Crystal  Symmetry  Functional  Remark  Result  experiment
HfY2O5  #63  DFT-HSE06  -  theoretical least direct gap 5.95 eV  -
Sr2CeO4  Pbam  DFT-HSE06  -  theoretical least direct gap 4.28 eV  -
stannite Cu2CdSiTe4  I-42m  HSE06+D3  -  theoretical least direct gap 1.48 eV; theoretical band gap with spin-orbit coupling 1.19 eV; density 6.03 g/cm³; energy above competing phases -12 meV/atom  density 5.86 g/cm³ (stannite, 300 K, X-ray)
BaAl4O7  C2/c  DFT-HSE06  -  theoretical least direct gap 5.41 eV  -
Mg5BaSb4  #164  DFT-HSE06  -  theoretical least direct gap 1.72 eV  -
KVO2(TeO4)·H2O  #14  DFT-HSE06  -  theoretical least direct gap 4.26 eV; density 3.39 g/cm³; energy above competing phases 106 meV/atom  -
La3InTe6  P21/m  r2SCAN+rVV10  -  theoretical least direct gap 0.86 eV  -
β-SrGeP2O8  -  DFT-HSE06  -  theoretical least direct gap 6.67 eV; density 3.92 g/cm³; energy above competing phases -17 meV/atom  -
gudmundite (FeSbS)  -  DFT-HSE06  -  theoretical least direct gap 1.66 eV  -
ScY3O6  #148  DFT-HSE06  -  theoretical least direct gap 6.23 eV; theoretical band gap with spin-orbit coupling 6.21 eV; density 4.83 g/cm³; energy above competing phases -5 meV/atom  -
In2K2Te3  #12  DFT-HSE06  -  theoretical least direct gap 1.63 eV  -
Hg2MgO3  #36  DFT-HSE06  -  theoretical least direct gap 0.86 eV  -
Ho2GeBr2  #166  HSE06+D3  4f levels left out  theoretical least direct gap 0.93 eV; theoretical band gap with spin-orbit coupling 0.38 eV  -
ZrGa2O5  #62  DFT-r2SCAN  -  theoretical least direct gap 3.32 eV  -
PbSb2O6-type strontium metaantimonate  #162  r2SCANh  -  theoretical least direct gap 4.99 eV; theoretical band gap with spin-orbit coupling 4.73 eV; density 5.46 g/cm³; energy above competing phases -103 meV/atom  band gap 5.0 eV (powder, optical)
MgHfN2  I41/amd  DFT-r2SCAN  -  theoretical least direct gap 1.19 eV  -